Within r²SCAN+rVV10, a sheet of GeBiSbTe4 (R3m) (1 layer) is found to have a calculated minimum direct band gap of 0.687 eV. In the lab, bulk GeBiSbTe4 (trigonal, R-3m) shows a band gap of 0.2 eV. The (111) face of L12 NiAu3 (slab thickness = 4.6 Å) was studied in PBEsol (remark: doubtful), where its electronic density of states near the Fermi level (within about 0.2 eV) equals 1.101 states/eV per atom. ZrTa3C4 (Pm-3m) was studied in PBEsol, where its calculated band gap equals 0.0 eV. The (010) face of SnSiO4 (P21/c, no. 14) (slab thickness = 6.8 Å) was studied in RPBE+D3, where its ionization energy equals 7.5 eV. Within HSE06@PBE, a 2D sheet of W2S3Se (Cm, no. 8) (layer count 1) is found to have a calculated band gap of 2.4 eV. Cu2AgSn (Fm-3m) was studied in PBEsol, where its cell volume per atom equals 15 Å^3/atom. Within PBEsol, MoZrTe8 (P422, no. 89) is found to have a cell volume per atom of 29 Å^3/atom. Within PBEsol, the (101) face of Al4CuRu (P4/mmm, no. 123) (slab thickness = 10.0 Å) is found to have a vacuum work function of 4.3 eV. The (110) face of WGeSi (I4mm, no. 107) (slab thickness = 6.9 Å) was studied in PET-OMat-S (machine-learned potential), where its E_surf equals 1.7 J m⁻². The (100) surface of rutile VO2 (P42/mnm) (4.5 Å film) was studied in PBE (remark: doubtful: it includes the strain energy of another functional's geometry), where its E_surf equals 0.7 J m⁻². A 2D sheet of BP (P-6m2, no. 187) (layer count 1) was studied in LDA (VWN), where its calculated minimum direct band gap equals 0.841 eV. In the lab, BP (F-43m) shows a smallest direct gap of 4.25 eV (film, photo- and electroreflectance). Within PET-MAD-S 1.6+D3(BJ) (machine-learned potential), a 2D sheet of 1T-SnSSe (layer count 2) is found to have an energy of cleavage of 0.3 J m⁻².